DFT results

Task: estimate the PBEsol result for a neutral gallium monovacancy (next to 2 As and 2 P) in In$_{2}$Ga$_{3}$PAs$_{4}$ [Cm, #8] (30-atom cell, from the pure elements) (remark: doubtful).
Answer: formation energy 3.3 eV

Task: estimate the PBEsol result for a neutral Rh-on-Ru antisite in Ba2RuRhGe2 [P-4m2] (24-atom cell).
Answer: mean outward shift of the defect site's first shell of neighbours 0.030 Å and largest shift of a host atom 0.032 Å

Task: estimate the r²SCAN result for HfZr7N4 [P3m1].
Answer: bulk modulus 158 GPa

Q: What does HSE06+D3(BJ) give for gallium-site lead (site 4 of 4) in Ga$_{4}$SeS$_{3}$ [C2/m, #12] (1 in 24) (remark: doubtful: it includes the strain energy of another functional's geometry)?
A: The substitution energy is 2.4 eV.

Task: estimate the PBEsol result for the (100) surface of HfVO4 [C2/m] (12.1 Å film).
Answer: electron affinity 4.3 eV

Q: What does HSE06 give for CoNiCu [P4mm, #99]?
A: The calculated band gap is 0.0 eV.

Task: estimate the r²SCAN result for a neutral rhodium monovacancy in Hf$_{3}$Rh$_{2}$CuGaAl$_{2}$ [Cm, #8] (27-atom cell, from the pure elements).
Answer: formation energy 2.9 eV

Q: What does HSE06 give for oxygen-site bromine in akimotoite (MgSiO$_{3}$) (16.7% Br)?
A: The mean distance from the doped site to its 3 nearest neighbours is 2.744 Å and the change in volume per atom is 67.55 %.

Q: What does r²SCAN give for neutral antisite zirconium on the hafnium sublattice in HfZr$_{2}$Zn$_{3}$ [P4/mmm, #123] (24-atom cell)?
A: The density of states within about 0.4 eV of the Fermi level is 0.413 states/eV per atom.

Q: What does rMS-RPBEl give for a neutral Sn-on-In antisite in Au2InSn3 [P-6m2] (36-atom cell, from the pure elements) (remark: doubtful: it includes the strain energy of another functional's geometry)?
A: The formation energy is -0.1 eV.

Task: estimate the BLYP result for CrRh$_{4}$(110) surface [I4/m, #87] (4.2 Å film).
Answer: density of states within about 0.2 eV of the Fermi level 1.839 states/eV per atom, spin polarisation near the Fermi level 20.23 % and largest spin moment on one atom 2.345 μB

Task: estimate the r²SCAN result for AlGa$_{3}$P$_{2}$As$_{2}$ [P$\bar{1}$, #2].
Answer: hole mass (harmonic mean over directions) 0.239 m_e and energy of mixing from Ga2PAs and Al2PAs in the P21/m structure -6.632 meV/atom

Q: What does r²SCAN give for BaAu4Bi [F-43m]?
A: The formation energy is -0.4 eV/atom.

Task: estimate the r²SCAN result for Sb substituting for S (site 3 of 6) in Hg2Zn2S3Te [Pm] (1 in 12) (remark: doubtful).
Answer: substitution energy 1.5 eV

Task: estimate the optB86b-vdW result for a neutral lithium self-interstitial in Li$_{2}$CaGe [Fm$\bar{3}$m, #225] (64-atom cell).
Answer: calculated gap between filled and empty levels 0.000 eV

Task: estimate the HSE06 result for KTlAu$_{2}$Te$_{2}$ [P$\bar{3}$m1, #164].
Answer: density of states within about 0.2 eV of the Fermi level 0.032 states/eV per atom

Task: estimate the PBEsol result for Sr2Cu2Zn [C2/m].
Answer: lattice constant a 7.216 Å, lattice constant b 9.438 Å, lattice constant c 4.275 Å, density 5.195 g/cm³, mean distance to the nearest neighbour 2.769 Å and mean distance from Cu to its 3 nearest neighbours 2.496 Å

Q: What does optB88-vdW give for S substituting for C in 2H-SiC [P63mc] (1 in 18) (remark: doubtful)?
A: The refractive index at 193 nm is 3.655.

Q: What does PBEsol give for Co$_{2}$NiB [I$\bar{4}$, #82]?
A: The density of states within about 0.4 eV of the Fermi level is 1.022 states/eV per atom, the spin polarisation near the Fermi level is -49.69 % and the largest spin moment on one atom is 1.411 μB.

Q: What does HSE06 give for WAl$_{3}$ [I4/mmm, #139]?
A: The calculated band gap is 0.0 eV.

Q: What does HSE06+D3 give for a sheet of WMoS2Se2 [P2/m] (1 layer)?
A: The calculated band gap is 2.2 eV.
As measured, WMoS2Se2 (alloy, P63/mmc) has an optical gap of 1.74 eV (nanostructure, UV-Vis absorbance).

Task: estimate the PBEsol result for CaZn$_{2}$Sn$_{2}$(100) surface [I4/mmm, #139] (9.0 Å film).
Answer: work function 4.0 eV

Q: What does LDA give for TiTaNi$_{2}$Si$_{2}$(010) surface [Amm2, #38] (7.9 Å film) (remark: doubtful: it includes the strain energy of another functional's geometry)?
A: The surface energy is 2.3 J/m2.

Task: estimate the PBEsol result for a (100)-oriented film of TiMo$_{2}$Al$_{2}$ (about 10 Å thick (on the ordered crystal's own axes)).
Answer: work function 4.3 eV